First-principles data

NpS in Pm-3m
functional: MACE-MPA-0 (machine-learned potential)
compression modulus: 101 GPa

Zr5C4O in Immm
functional: GGA-PBEsol
compression modulus: 230 GPa

Mg₅TeSe₄ in Immm
functional: vdW-DF-cx
compression modulus: 56 GPa

Bi₃Ba₆O₂ in I4/mmm
functional: r²SCAN
compression modulus: 32 GPa

Fe₂TiSi₃ in Cmmm
functional: DFT-LDA
compression modulus: 180 GPa

MoW₄Nb₂Ta in R-3m
functional: HSE
compression modulus: 268 GPa

BiNa₂Cs in Fm-3m, on the lattice of CsNa2Sb
functional: GGA-PBEsol
compression modulus: 21 GPa

Ni₇Si in Fm-3m
functional: GGA-PBEsol
compression modulus: 233 GPa

Sc2FeIr in P4/mmm
functional: GGA-PBEsol
compression modulus: 147 GPa

CdHgMg₂Te₄ in P3m1
functional: MACE-MPA-0 (machine-learned potential)
compression modulus: 34 GPa

PtZr₂S₄Se₂ in Cm
functional: PET-MAD-S 1.6+D3(BJ) (machine-learned potential)
compression modulus: 37 GPa

InPd₂Zr₂P in I-42d
functional: r²SCAN
compression modulus: 133 GPa

MoTi in Pmmn
functional: GGA-PBEsol
compression modulus: 179 GPa

rock-salt InN
functional: PET-OMAD-S (machine-learned potential)
compression modulus: 172 GPa
expt.: bulk modulus = 163 GPa (rock-salt, high-pressure phase, zero-pressure value, energy-dispersive XRD)

FeMnNbZr in F-43m
functional: r²SCAN
compression modulus: 196 GPa

YS in Fm-3m, on the lattice of LaS
functional: r²SCAN
compression modulus: 38 GPa
expt.: unstrained YS (Fm-3m): bulk modulus = 96.95 GPa (single crystal, from ultrasonic single-crystal elastic constants)

Mo16AgAu in C2/m
functional: PET-MAD-S 1.6 (machine-learned potential)
compression modulus: 182 GPa

Sr₂BaO₃ in C2/m
functional: GGA-PBEsol
compression modulus: 87 GPa

NpN in P6₃/mmc
functional: PET-OMat-S (machine-learned potential)
compression modulus: 147 GPa

Lu6TaO12 in R-3
functional: MACE-MPA-0 (machine-learned potential)
compression modulus: 156 GPa

Hg₂Cd₂STe₃ in P3m1
functional: GGA-PBEsol
compression modulus: 44 GPa

Ru₃Nb₂Ta₃ in Cmmm
functional: PET-OMat-S (machine-learned potential)
compression modulus: 224 GPa

Ca2MgCu2 in Immm
functional: PET-OMat-S (machine-learned potential)
compression modulus: 40 GPa

Cu₄AuCa₂As₃ in P-4m2
functional: PET-OMAD-S (machine-learned potential)
compression modulus: 86 GPa

Mg5HgS4Se2 in P3m1
functional: SevenNet-0 (machine-learned potential)
compression modulus: 48 GPa

C₁₀H₄Cl₂N₄Se₄ in P2₁/c
functional: PET-OMat-S+D3(BJ) (machine-learned potential)
remark: doubtful: it relaxed to a cell whose proportions differ from the given one's by over 8%
compression modulus: 14 GPa

Al₄Ni₃Rh in P4/mmm
functional: r²SCAN
compression modulus: 185 GPa

RbInP in C2/m
functional: PET-MAD-S 1.6 (machine-learned potential)
compression modulus: 29 GPa

InAg₇ in Pmmm, on the lattice of Ag7Al
functional: GGA-PBEsol
compression modulus: 142 GPa

BaB₂PbO₆ in R-3
functional: SevenNet-0 (machine-learned potential)
compression modulus: 75 GPa

TaAl6 in C2/m
functional: r²SCAN
compression modulus: 109 GPa

Mo₄Al₂Nb₃ in P-3m1
functional: GGA-PBEsol
compression modulus: 195 GPa